Computed values

MACE-MPA-0 (machine-learned potential) run on TiRu3Nb2 (P-3m1) finished: volume = 15.6 Å³ per atom
MEAM (force field) run on trigonal intermetallic Pt2Al3 (P-3m1, #164) finished: volume = 16.2 Å³ per atom
DFT-PBEsol run on B19 WIr (Pmma, #51) finished: volume = 14.7 Å³ per atom; vs expt.: volume = 14.78 Å³/atom (diffraction)
DFT-PBEsol run on L12 Pd3Pt (Pm-3m, #221) finished: volume = 14.6 Å³ per atom
DFT-r2SCAN run on cubic perovskite CsCdCl3, pressure: 1.5 GPa finished: volume = 28.0 Å³ per atom; vs expt.: CsCdCl3 (Pm-3m) at ambient pressure: volume = 28.12 Å³/atom (diffraction)
MACE-MPA-0 (machine-learned potential) run on Ti2CGe MAX phase, pressure: 6 GPa finished: volume = 12.9 Å³ per atom
PET-MAD-S 1.6 (machine-learned potential) run on tetragonal intermetallic W2Al3 (I4/mmm, #139) finished: volume = 15.2 Å³ per atom
DFT-PBEsol run on rhombohedral KO3Br (R3m, #160), under biaxial strain of +3.6% in the (0001) plane finished: volume = 17.2 Å³ per atom; vs expt.: unstrained KO3Br (R3m): volume = 16.95 Å³/atom (diffraction)
EAM (force field) run on alpha-Ti (P63/mmc) finished: volume = 17.9 Å³ per atom; vs expt.: volume = 17.66 Å³/atom (diffraction)
rSCAN run on NaCl-type RbI finished: volume = 50.7 Å³ per atom; vs expt.: volume = 49.47 Å³/atom (diffraction)
PET-MAD-S 1.6 (machine-learned potential) run on wurtzite InN (P63mc) finished: volume = 15.5 Å³ per atom; vs expt.: volume = 15.39 Å³/atom (diffraction)
DFT-PBEsol run on rhombohedral Mg2PI (R-3m, #166) finished: volume = 23.1 Å³ per atom
DFT-PBEsol run on hexagonal barium silver arsenide (BaAgAs) (P63/mmc, #194) finished: volume = 26.7 Å³ per atom; vs expt.: volume = 27.32 Å³/atom (diffraction)
DFT-PBEsol run on cubic intermetallic NaIn (Fd-3m, #227), under biaxial strain of -1.2% in the (001) plane finished: volume = 24.2 Å³ per atom; vs expt.: unstrained NaIn (Fd-3m): volume = 24.63 Å³/atom (diffraction)
DFT-PBE run on rock salt HfN, pressure: 20 GPa finished: volume = 10.8 Å³ per atom; vs expt.: HfN (Fm-3m) at ambient pressure: volume = 11.53 Å³/atom (diffraction)
Stillinger-Weber (force field) run on wurtzite ZnS (P63mc), -3% biaxial strain in the (11-20) plane finished: volume = 19.3 Å³ per atom; vs expt.: unstrained ZnS (P63mc): volume = 19.81 Å³/atom (diffraction)